1. Ca2ScTaO6 (P4/mmm): DFT-PBEsol (remark: without LO-TO splitting) highest optical phonon frequency at Γ 828 cm^-1
2. Ti4InAlO2 (P-6m2): DFT-PBE DOS within ~0.2 eV of EF 0.663 states/eV per atom
3. antifluorite Na2O, +3% shear, axes [001] and [110]: r²SCAN+D3(BJ) (remark: doubtful) hole eff. mass (directional harmonic avg.) 1.821 mₑ
4. NbOCl3 (P-421m), +3.6% uniaxial strain along [100]: r²SCAN+D3(BJ) average volume per atom 23.3 Å³/atom [experiment: unstrained NbOCl3 (P-421m): volume = 23.43 Å³/atom (diffraction)]
5. Na2PF (P3), +1.5% uniaxial strain along [0001]: DFT-PBEsol unit-cell edge length a 6.507 angstrom, lattice constant c 6.113 angstrom, density ρ 2.132 g cm⁻³, nearest-neighbor distance averaged over all atoms 2.186 angstrom, smallest first-neighbour distance of phosphorus 1.901 angstrom, longest P–neighbour distance in the first coordination sphere 2.078 angstrom
6. TiMoS2Te2 (P-6m2): PBE+D3(BJ) average volume per atom 20.7 Å³/atom
7. LiPb2O6I (Fm-3m), -3% (111) biaxial strain: AM05 electron effective mass 0.80 mₑ
8. karrooite (MgTi2O5) (Cmcm), +3% (001) biaxial strain: RPBE computed smallest valence-to-conduction band gap at the same k-point 2.619 eV [experiment: unstrained MgTi2O5 (Cmcm): band gap = 3.6 eV (298 K)]
9. YLuO3 (P3m1): RPBE computed energy band gap 4.27 eV
10. HfTi2V2N5 (R-3m), under uniaxial strain of +1.6% in the [0001] direction: PET-OMat-S (machine-learned potential) average volume per atom 9.8 Å³/atom
11. WSeTe, 2D sheet, +1% in-plane biaxial strain: DFT-PBE (remark: without LO-TO splitting) highest optical phonon frequency at Γ 270 cm^-1
12. Fe3CoPt3 (Cm): PET-OMat-S (machine-learned potential) (remark: without LO-TO splitting) highest optical phonon frequency at Γ 243 cm^-1